First-principles data

## HT-clinoenstatite magnesium metasilicate, at a pressure of 2.5 GPa
HSE06@PBE results
calculated min. direct gap: 6.871 eV
measured: MgSiO3 (enstatite, Pbca) at ambient pressure: band gap = 8.8 eV (300 K, normal-incidence specular reflectance)

## tetragonal Mn₂SeTe in No. 115
DFT-PBEsol results
remark: not the ground state
lowest q = 0 optical phonon frequency ν_opt (minus sign if imaginary): 45.30 cm⁻¹

## rhombohedral carbon in No. 166, biaxial ε_∥ = +1.6%, (0001) plane
rev-vdW-DF2 results
lowest q = 0 optical phonon frequency ν_opt (minus sign if imaginary): 15.31 cm⁻¹

## 2H-aluminum nitride, biaxial ε_∥ = +0.8%, (10-10) plane
DFT (LDA) results
calculated min. direct gap: 4.112 eV
measured: unstrained AlN (hexagonal, P63mc): band gap = 5.9 eV (293 K)

## Co2PtNi in Pmmm
DFT-PBEsol results
volume per atom: 11.7 Å3/atom

## CsZnF3 in Pm-3m
GW (G0W0@PBE) results
calculated band gap: 6.89 eV

## SnSi2 in I4/mmm
DFT-PBEsol results
volume per atom: 18.7 Å3/atom

## orthorhombic V₃RuCo₂Si₃ in No. 44
DFT-PBEsol results
volume per atom: 13.9 Å3/atom

## MgZn3O4 in P3m1, -2.4% biaxial strain in the (0001) plane
rigid-ion Morse (force field) results
volume per atom: 11.5 Å3/atom

## trigonal Ge₂Sb₂O₅ in No. 164
r²SCAN+rVV10 results
formation energy: -0.70 eV atom⁻¹

## anatase-type SnO2 in I41/amd
PW91 results
bulk modulus: 124 GPa
measured: SnO2 (P42/mnm): bulk modulus = 212.3 GPa (adiabatic)

## W2S3Se, sheet, +0.75% biaxial strain in its plane
DFT-PBE results
remark: doubtful
electron affinity (EA): 3.71 eV

## VNb2TaO8 in P2/m
DFT-PBE results
remark: doubtful
net magnetic moment μ: 0.23 Bohr magnetons per atom

## rhombohedral Sn₄S₇Se in No. 160, -0.75% [1-100] uniaxial strain
DFT-PBE results
calculated band gap: 0.96 eV

## hcp cadmium in No. 194, at a pressure of 4 GPa
WC results
calculated band gap: 0.00 eV
measured: Cd (P63/mmc) at ambient pressure: band gap = 0 eV (a metal, no gap)

## orthorhombic Pb₂PdO₃ in No. 71
DFT (LDA) results
volume per atom: 15.0 Å3/atom

## trigonal Al₃B₃N₅As in No. 156, in the Al₃B₃N₅P lattice
TPSS results
N(E) within ~0.4 eV of E_F: 0.199 states/eV per atom

## ZnIn2GeO6 in R-3
DFT-PBE results
effective mass of electrons: 0.17 m_e

## hexagonal LaCrGe₃ in No. 194, uniaxially strained by +3% along [11-20], zero transverse strain
DFT-r2SCAN results
calculated band gap: 0.00 eV
measured: unstrained LaCrGe3 (hexagonal, P63/mmc): band gap = 0 eV (metallic, no gap)

## Li4Cl3Br in C2/m
HSE06@PBE results
calculated band gap: 6.80 eV

## tetragonal Fe₂Ni₃Ag₃ in No. 99
DFT-PBE results
net magnetic moment μ: 1.02 Bohr magnetons per atom

## Mg2Zn2TeSe3 in Fmm2, -1.5% biaxial strain in the (001) plane
SevenNet-0 (machine-learned potential) results
volume per atom: 26.4 Å3/atom

## monoclinic IrCoAl₂ in No. 4
DFT-HSE06 results
highest spin moment of any atom: 1.959 μ_B

## TaPI in P-6m2
r²SCAN+D3(BJ) results
volume per atom: 23.2 Å3/atom

## orthorhombic GaAlNAs in No. 26
DFT-PBE results
a-axis lattice constant: 3.567 Å
lattice parameter b: 6.263 Å
unit cell dimension c: 5.878 Å
calculated density: 4.695 g/cm³
average nearest-neighbor distance: 2.099 Å

## rhombohedral InGaSe₂ in No. 160
PET-MAD-S 1.6+D3(BJ) (machine-learned potential) results
bulk modulus: 31 GPa

## Ta2NbMoCo8 in P3m1
PET-OMat-S (machine-learned potential) results
G_H: 99.55 GPa
E_VRH: 257.2 GPa
single-crystal elastic constant C11: 369.1 GPa
single-crystal elastic constant C12: 135.5 GPa
single-crystal elastic constant C13: 126.1 GPa
single-crystal elastic constant C33: 340.2 GPa

## cubic copper(I) selenide in No. 224, at a pressure of 1.5 GPa
DFT-PBEsol results
remark: doubtful
hole eff. mass (directional harmonic avg.): 0.632 m_e
measured: Cu2Se (α, Fm-3m) at ambient pressure: hole mass = 0.5 m_e

## monoclinic Pb₄Zn₂SeTe₅ in No. 6
DFT-PBE results
minimum distance from Se to its nearest neighbors: 2.932 Å
maximum first-shell bond length around selenium: 3.174 Å

## Ge2Bi2Te5 in Cm
optB88-vdW results
formation energy: -0.13 eV atom⁻¹
measured: Ge2Bi2Te5 (P-3m1): formation enthalpy = -210 kJ/mol (powder, 298 K, EMF of concentration cells)

## CoRhAl6 in P-6m2
PET-OMat-S (machine-learned potential) results
bulk modulus: 128 GPa

## orthorhombic Mg₃CdF₈ in No. 47
HSE06@PBE results
calculated min. direct gap: 7.239 eV